Within DFT (PBE), Ca4KAsO3 (P-6m2) (-2% biaxial strain in the (10-10) plane) is found to have a lattice parameter c of 4.530 Å, a crystallographic density Dx of 2.489 g/cm^3, a mean nearest-neighbour distance of 2.368 Å, a minimum first-shell coordination distance d_min of As of 3.000 Å, a distance from arsenic to the furthest atom in its first coordination sphere of 3.002 Å and a lattice strain perpendicular to the (10-10) planes of 1.487 %.
When unstrained MgB2H8 (δ, P42nm) is measured, a = 5.436, c = 6.147 Å and the density is 0.987 g/cm³. Within DFT (r2SCAN), MgB2H8 (P42nm) (+0.5% biaxial strain in the (100) plane) is found to have a lattice parameter c of 5.610 Å, a crystallographic density Dx of 0.959 g/cm^3, a mean nearest-neighbour distance of 1.289 Å, a minimum first-shell coordination distance d_min of B of 1.206 Å, a distance from boron to the furthest atom in its first coordination sphere of 1.221 Å and a lattice strain perpendicular to the (100) planes of -0.471 %.
Within DFT (PBE), intermetallic Au6InSn (P4/mmm) (remark: doubtful) is found to have a lattice parameter c of 8.525 Å.
Na8IrPtO8 (P4/m) (+3.6% uniaxial strain along [110]) was studied in DFT (PBEsol), where its lattice parameter c equals 4.638 Å, its crystallographic density Dx equals 4.771 g/cm^3, its mean nearest-neighbour distance equals 2.095 Å, its minimum first-shell coordination distance d_min of Pt equals 1.965 Å, its distance from platinum to the furthest atom in its first coordination sphere equals 1.967 Å and its mean strain normal to the load axis equals -0.486 %.
Measurements on unstrained InCuSe2 (chalcopyrite, I-42d) find a = 5.783, c = 11.618 Å (300 K, X-ray diffraction) and a density of 5.77 g/cm³. chalcopyrite InCuSe2 (I-42d) (+1.6% biaxial strain in the (100) plane) was studied in DFT (PBEsol), where its lattice parameter c equals 11.79 Å, its crystallographic density Dx equals 5.734 g/cm^3, its mean nearest-neighbour distance equals 2.462 Å, its minimum first-shell coordination distance d_min of Cu equals 2.408 Å, its distance from copper to the furthest atom in its first coordination sphere equals 2.409 Å and its lattice strain perpendicular to the (100) planes equals -2.181 %.
Within rev-vdW-DF2, niobium tantalum rhenium telluride (NbTa2ReTe8) (P3m1) (remark: doubtful) is found to have a lattice parameter c of 27.28 Å.
As measured, WO3 (P4/ncc) has a = 5.288, c = 7.863 Å (diffraction). Within DFT (r2SCAN), tetragonal WO3 (P4/ncc) (remark: doubtful) is found to have a lattice parameter c of 7.909 Å and a mean nearest-neighbour distance of 1.830 Å.
Within PBE+D3(BJ), Fe4SeTe3 (P4mm) (-3% uniaxial strain along [100]) is found to have a lattice parameter c of 12.33 Å, a crystallographic density Dx of 7.308 g/cm^3, a mean nearest-neighbour distance of 2.483 Å, a minimum first-shell coordination distance d_min of Fe of 2.377 Å, a distance from iron to the furthest atom in its first coordination sphere of 2.581 Å and a mean strain normal to the load axis of 1.237 %.
Within DFT (r2SCAN), LiAsSe2 (R-3m) (remark: doubtful) is found to have a lattice parameter c of 19.31 Å.
Within DFT (PBE), Li2TaNbO6 (R-3) (+1% biaxial strain in the (10-10) plane) is found to have a lattice parameter c of 13.99 Å, a crystallographic density Dx of 5.788 g/cm^3, a mean nearest-neighbour distance of 2.003 Å, a minimum first-shell coordination distance d_min of O of 1.995 Å, a distance from oxygen to the furthest atom in its first coordination sphere of 2.039 Å and a lattice strain perpendicular to the (10-10) planes of -0.593 %.
Ba10N5ClBr4 (R-3m) (+2.25% uniaxial strain along [11-20]) was studied in DFT (PBEsol), where its lattice parameter c equals 116.5 Å, its crystallographic density Dx equals 5.205 g/cm^3, its mean nearest-neighbour distance equals 2.916 Å, its minimum first-shell coordination distance d_min of N equals 2.758 Å, its distance from nitrogen to the furthest atom in its first coordination sphere equals 2.821 Å and its mean strain normal to the load axis equals -0.693 %.
intermetallic K4PtNi (R-3m) (+2% uniaxial strain along [1-100]) was studied in DFT (PBEsol), where its lattice parameter c equals 26.13 Å, its crystallographic density Dx equals 3.137 g/cm^3, its mean nearest-neighbour distance equals 3.227 Å, its minimum first-shell coordination distance d_min of Ni equals 3.291 Å, its distance from nickel to the furthest atom in its first coordination sphere equals 3.350 Å and its mean strain normal to the load axis equals -0.644 %.
Measurements on unstrained VO2 (VO2 (R), rutile, P42/mnm) find a = 4.53, c = 2.869 Å (polycrystal). Measurements on unstrained VO2 (tetragonal, P42/mnm) find a density of 4.65 g/cm³ (theoretical density). rutile VO2 (+1% uniaxial strain along [100]) was studied in DFT (PBEsol), where its lattice parameter c equals 2.801 Å, its crystallographic density Dx equals 4.760 g/cm^3, its mean nearest-neighbour distance equals 1.906 Å, its minimum first-shell coordination distance d_min of V equals 1.906 Å, its distance from vanadium to the furthest atom in its first coordination sphere equals 1.922 Å and its mean strain normal to the load axis equals -0.402 %.
Within DFT (PBE), yttrium scandium aluminum nitride (Y2ScAlN4) (R-3m) (+1% biaxial strain in the (10-10) plane) is found to have a lattice parameter c of 32.09 Å, a crystallographic density Dx of 5.073 g/cm^3, a mean nearest-neighbour distance of 2.260 Å, a minimum first-shell coordination distance d_min of Al of 2.161 Å, a distance from aluminum to the furthest atom in its first coordination sphere of 2.235 Å and a lattice strain perpendicular to the (10-10) planes of -0.706 %.
When unstrained SiH (P-3m1) is measured, a = 3.83, c = 5.4 Å (diffraction). Within r2SCAN+D3(BJ), SiH (P-3m1) (-2% biaxial strain in the (0001) plane) (remark: doubtful) is found to have a lattice parameter c of 5.032 Å and a lattice strain perpendicular to the (0001) planes of 1.814 %.
cesium gold copper oxide (Cs6AuCuO2) (P-6m2) (+0.5% biaxial strain in the (0001) plane) was studied in DFT (PBEsol) (remark: doubtful), where its lattice parameter c equals 6.952 Å and its lattice strain perpendicular to the (0001) planes equals -0.170 %.